Simulation summary

We ran DFT-PBEsol on selenium incorporated on the oxygen sublattice (site 1 of 3) in orthorhombic Ba₂Lu₂O₅ (#46) (site fraction 1/20) (remark: doubtful: it relaxed to a cell whose proportions differ from the given one's by over 8%) and found that its theoretical largest eigenvalue gap in the neighborhood of the Fermi level is 2.160 eV and its theoretical energy of the lowest unoccupied state relative to the highest occupied state is 2.160 eV.
We ran M08-SO on a neutral Sb-on-Se antisite in Sb2SeTe2 (Pnma) (40-atom cell) (remark: doubtful) and found that its theoretical largest eigenvalue gap in the neighborhood of the Fermi level is 2.487 eV, its theoretical energy of the lowest unoccupied state relative to the highest occupied state is 2.487 eV and its total spin moment per cell is 1 μ_B. As measured, undoped Sb2SeTe2 (alloy, R-3m) has a band gap of 0.42 eV (98 K, FTIR).
We ran SCAN on a neutral silicon monovacancy (site 4 of 5) in hexagonal GeSi₅ (#186) (48-atom simulation cell) (remark: doubtful: the cell, or its vacuum, may be too small for this result) and found that its theoretical largest eigenvalue gap in the neighborhood of the Fermi level is 0.497 eV and its theoretical energy of the lowest unoccupied state relative to the highest occupied state is 0.497 eV.
We ran hybrid DFT (HSE06) on chlorine incorporated on the sulfur sublattice (site 2 of 3) in monoclinic ordered Hg₀.₅Zn₀.₅S₀.₇₅Se₀.₂₅ (#6) (site fraction 1/12) and found that its theoretical largest eigenvalue gap in the neighborhood of the Fermi level is 1.147 eV and its theoretical energy of the lowest unoccupied state relative to the highest occupied state is 0.000 eV.